DFT results

hybrid DFT (HSE06) predicts that BaCaNH in P63mc (uniaxial strain ε = +1.2% along [0001]) has a computed smallest direct gap of 2.766 eV, a harmonic mean of the directional hole effective masses of 1.728 mₑ, an energy relative to the unstrained structure of 0.601 meV atom⁻¹ and a uniaxial tensile stress (negative in compression) of 0.833 GPa.
SevenNet-l3i5 (machine-learned potential) predicts that ScPt2Cd in Fm-3m (remark: doubtful: the cell is unstable against strain in DFT) has an elastic stiffness c11 of 118.5 GPa, an elastic stiffness c12 of 146.9 GPa and an elastic stiffness c44 of 45.77 GPa.
DFT (r2SCAN) predicts that Li2CdSiS2Te2 in C2 has a bulk modulus of 37 GPa.
hybrid DFT (HSE06) gives NiBiF5 in C2/c (spins up-up-down-down) a net magnetization of 0.00 μB per atom.
hybrid DFT (HSE06) predicts that In3AlO in Pm-3m (remark: doubtful: it includes the strain energy of another functional's geometry) has an E_f of -0.04 eV/atom.
DFT (r2SCAN) predicts that Sr2Se3 in P-1 (remark: doubtful) has a harmonic mean of the directional hole effective masses of 0.869 mₑ.
hybrid DFT (HSE06) predicts that ordered Mg0.5Zn0.5Se in Pmn21 has an atomic volume of 24.7 Å³ per atom.
DFT-PBEsol gives NbPt3 in P21/m (-1.2% biaxial strain in the (010) plane) an atomic volume of 15.1 Å³ per atom. As measured, unstrained NbPt3 (P21/m) has a volume of 15.35 Å³/atom (diffraction).